First-principles data

According to HISS+SOC, Na₂CaHfTe₄ (space group P2/m, monoclinic) (-1.6% biaxial strain in the (001) plane) has a theoretical lowest direct band-gap energy E_dir of 0.780 eV, a strain energy per atom of 3.613 meV per atom and a ⟨σ_∥⟩ (tension positive) of -1.204 GPa.
According to PBEsol, TiNbGa₂As₂ (space group P4mm, tetragonal) (remark: without LO-TO splitting) has a maximum zone-center phonon frequency (no LO-TO splitting) of 277 1/cm.
According to PBEsol, Ca₃VO₄ (space group P2/c, monoclinic) has a mean atomic volume of 12 Å3/atom.
At the PBEsol level, ordered Ga₀.₅Al₀.₅Te (space group Pnma, orthorhombic) (remark: doubtful) shows a mean electronic dielectric constant ε_∞ of 14.59, a κ_l,avg (300 K) of 0.712 W/m·K, a mean κ_lat of the monoisotopic crystal at T = 300 K of 0.714 W/m·K and an orientationally averaged refractive index in the long-wavelength limit of 3.820.
At the AM05 level, Zn₃BN₃ (space group P4/mmm, tetragonal) shows a density of states within about 0.2 eV of the Fermi energy of 0.066 states/eV per atom.
At the vdW-DF2 level, Zr3Nb2TiN6 (space group P3m1) shows a theoretical energy gap of 0.0 eV.
According to PBEsol, Li₂Si (space group R-3m, rhombohedral) has a (ρλ)_c of 57.78 10⁻¹⁶ Ω m².
According to r2SCAN, Ag₂GeSTe₂ (space group P3m1, trigonal) has a density of states within about 0.2 eV of the Fermi energy of 0.614 states/eV per atom.
At the SevenNet-l3i5 (machine-learned potential) level, MgPt₂In (space group I4/mmm, tetragonal) shows a ΔE_f of -0.7 eV per atom.
According to PBEsol, K4Na2AsBi (space group P-6m2) has a lowest ω_opt(Γ) (< 0 if imaginary) of 41.64 1/cm.
According to LDA, B1 CdO (remark: without LO-TO splitting) has a maximum zone-center phonon frequency (no LO-TO splitting) of 289 1/cm. When CdO (Fm-3m) is measured, the highest zone-centre phonon is 262 cm⁻¹ (rocksalt, infrared measurements).
At the PBEsol+DMFT level, Mn2RhB2 (space group Cmmm) (+4.5% shear strain between [010] and [001]) shows a largest local d moment surviving at long times in the paramagnet of 2.354 Bohr magnetons and a maximum equal-time d-shell moment of 2.875 Bohr magnetons.
At the LDA level, ZrTe₂ (space group C2/m, monoclinic) shows a density of states within about 0.2 eV of the Fermi energy of 0.325 states/eV per atom.
At the r2SCAN50 level, CuPN₂ (space group I-42d, tetragonal) (+2.25% uniaxial strain along [110]) shows a theoretical energy gap of 6.6 eV.
At the CHGNet 0.3.0 (machine-learned potential) level, Hf₂N₂S (space group P-3m1, trigonal) (at 8 GPa) shows a mean atomic volume of 14 Å3/atom.
At the MACE-MPA-0 (machine-learned potential) level, Mo3Ag (space group Pm-3n) shows an incompressibility of 270 GPa.
According to PET-OMat-S (machine-learned potential), HgCd₂Se₃ (space group Cc, monoclinic) has a ΔE_f of -0.5 eV per atom.
At the LDA level, CaSe₃ (space group Aea2, orthorhombic) shows a mean atomic volume of 24 Å3/atom.
At the HSE06 level, Zr₅W (space group C2/m, monoclinic) (remark: without LO-TO splitting) shows a maximum zone-center phonon frequency (no LO-TO splitting) of 204 1/cm.
According to HSE06, Mg₇Se₂Te₅ (space group R3m, rhombohedral) (+1.8% shear strain between [11-20] and [0001]) has a theoretical lowest direct band-gap energy E_dir of 2.692 eV, a strain energy per atom of 0.392 meV per atom and a σ_shear of 0.222 GPa.
At the PBEsol level, ZrTa3B4 (space group Pmm2) shows a lowest ω_opt(Γ) (< 0 if imaginary) of 121.7 1/cm, an electron-phonon interaction constant lambda of 0.225 and an electron MFP at 300 K of 13.66 nm.
At the r2SCAN level, PtSi (space group Pm-3m) (remark: without LO-TO splitting) shows a maximum zone-center phonon frequency (no LO-TO splitting) of 76 1/cm.
According to PBEsol, Ta₅Fe (space group P4/mmm, tetragonal) has a density of states within about 0.2 eV of the Fermi energy of 0.821 states/eV per atom, a spin polarisation near the Fermi level of 5.33 % and a largest atomic spin magnetic moment of 0.816 Bohr magnetons.
At the PBEsol level, Nb3Zn2 (space group I4/mmm) shows a density of states within about 0.2 eV of the Fermi energy of 0.795 states/eV per atom, an isotropic shear modulus μ (Hill approximation) of 21.79 GPa, an E_VRH of 62.16 GPa, an elastic stiffness coefficient c11 of 195.7 GPa, an elastic stiffness coefficient c12 of 126.4 GPa and an elastic stiffness coefficient c13 of 105.0 GPa.
At the r2SCAN+D3(BJ) level, Ba₂SeH₂ (space group I4/mmm, tetragonal) (+0.5% biaxial strain in the (100) plane) shows a strain energy per atom of 0.321 meV per atom and a ⟨σ_∥⟩ (tension positive) of 0.427 GPa.
At the r2SCAN0 level, BeTe (space group P4₂/mnm, tetragonal) shows a theoretical lowest direct band-gap energy E_dir of 3.825 eV. In the lab, BeTe (F-43m) shows a smallest direct gap of 4.1 eV (298 K).
At the PET-OMat-S (machine-learned potential) level, BaLaS2F (space group P4/nmm) (+1% biaxial strain in the (100) plane) (remark: without LO-TO splitting) shows a maximum zone-center phonon frequency (no LO-TO splitting) of 349 1/cm.
According to PET-OMat-S (machine-learned potential), TaW5Mo2 (space group I4/mmm) has a lowest ω_opt(Γ) (< 0 if imaginary) of 111.7 1/cm.
At the HSE06 level, c-Zr₃N₄ shows a mean atomic volume of 11 Å3/atom. In experiments on it, the volume is 10.94 Å³/atom (diffraction).
According to r2SCAN, BaMgAsH (space group P3m1) has a mean electronic dielectric constant ε_∞ of 7.184 and an orientationally averaged refractive index in the long-wavelength limit of 2.680.
According to vdW-DF-cx, Rb₂ZnF₆ (space group Fm-3m, cubic) has an aggregate compressional wave velocity V_P of 2.676 km s⁻¹, a polycrystalline transverse sound velocity of 1.364 km s⁻¹ and a Debye temperature from elastic wave velocities of 177.1 K.
At the SevenNet-0 (machine-learned potential) level, Sr3In4O9 (space group R3) shows an incompressibility of 117 GPa.